NbVO4 in P2/c was studied in r²SCAN+U shifted to the HSE06 gap, where its index of refraction along b at a wavelength of 589 nm equals 2.34, its refractive index n for 589 nm light polarised at 20° to the c axis equals 2.40 and its real part of the refractive index at 589 nm with the electric field 22° off the a axis equals 2.50.

Within r²SCAN shifted to the HSE06 gap, Na2SeO4 in Fddd is found to have a RI at 589 nm (along a) of 1.61, an index of refraction along b at a wavelength of 589 nm of 1.63 and a real part of the refractive index for E ∥ c at 589 nm of 1.59. In experiments on it, the refractive index is 1.506 (powder, at 589 nm, least principal value, grain immersion) and the refractive index is 1.52 (powder, at 589 nm, middle principal value, grain immersion).

C$_{11}$H$_{10}$O$_{5}$ in P2$_{1}$ was studied in r²SCAN+rVV10 shifted to the HSE06 gap, where its real part of the refractive index at 589 nm with the electric field 24° off the a axis equals 1.52, its refractive index n for 589 nm light polarised at 34° to the c axis equals 1.89 and its index of refraction along b at a wavelength of 589 nm equals 2.03.

Within r²SCAN+rVV10 shifted to the HSE06 gap, Sr2HgAsP in Cmc21 is found to have a RI at 589 nm (along a) of 3.71, an index of refraction along b at a wavelength of 589 nm of 3.57 and a real part of the refractive index for E ∥ c at 589 nm of 3.63.

Within r²SCAN shifted to the HSE06 gap, BaYAgS$_{3}$ in Cmcm is found to have a RI at 589 nm (along a) of 2.56, an index of refraction along b at a wavelength of 589 nm of 2.49 and a real part of the refractive index for E ∥ c at 589 nm of 2.54.

infinite-layer CaCuO$_{2}$ was studied in r²SCAN shifted to the HSE06 gap, where its ordinary-ray index of refraction at a wavelength of 589 nm equals 3.08 and its real part of the refractive index for E ∥ c at 589 nm equals 1.98.

Mg(NO$_{3}$)$_{2}$·2H$_{2}$O in P2$_{1}$/c was studied in r²SCAN+rVV10 shifted to the HSE06 gap, where its index of refraction along b at a wavelength of 589 nm equals 1.49, its refractive index n for 589 nm light polarised at 8° to the c axis equals 1.62 and its index of refraction at 589 nm approximately perpendicular to the bc-plane equals 1.71.

Within r²SCAN+rVV10 shifted to the HSE06 gap, K$_{2}$NaMgBr$_{5}$ in Cmc2$_{1}$ is found to have a RI at 589 nm (along a) of 1.73, an index of refraction along b at a wavelength of 589 nm of 1.75 and a real part of the refractive index for E ∥ c at 589 nm of 1.74.